Formula & Symmetry & System & measured & Theory & Strong-absorption onset (α = 10 μm⁻¹) [eV] & R at 589 nm [%] & Index of refraction at 589 nm & Extinction coefficient κ (λ = 589 nm) & Index of refraction at 193 nm & Extinction coefficient κ (λ = 193 nm) \\
\hline
alpha-gallium(III) oxide & - & +2.25% shear strain between [11-20] and [1-100] & Ga2O3 (R-3c): refractive index 2.01 (film, 269 nm, at 633 nm, spectroscopic ellipsometry) & HSE06 & 5.623 & 9.737 & 1.907 & 0.000 & 2.167 & 0.245 \\
CdPb4SeTe4 & I4/mmm & - & - & SCAN & 1.307 & 63.36 & 5.382 & 4.245 & 1.237 & 1.252 \\
cubic magnesium germanide & - & - & refractive index 3.9 (at 550 nm, approximate value) & mTASK & 3.188 & 28.92 & 3.327 & 0.000 & 0.987 & 2.591 \\
Al6TeSe2S3 & P3m1 & - & - & HSE06+D3 & 3.421 & 19.30 & 2.567 & 0.000 & 2.427 & 2.170 \\
HgAg2SiS4 & Pmn2_1 & - & - & evGW0@r2SCAN & 3.065 & 21.49 & 2.727 & 0.060 & 2.407 & 1.450 \\
ScLiK2Br6 & P4/mbm & - & - & PBEsol & 2.932 & 14.14 & 2.205 & 0.006 & 2.329 & 0.650 \\
cubic double perovskite barium zinc tungstate & - & - & - & r²SCAN & 3.792 & 15.90 & 2.326 & 0.000 & 2.112 & 0.500 \\
CdSnO3 (cadmium metastannate) & R-3c & +2% biaxial strain in the (0001) plane & - & PBEsol & 2.588 & 18.14 & 2.430 & 0.331 & 2.027 & 0.897 \\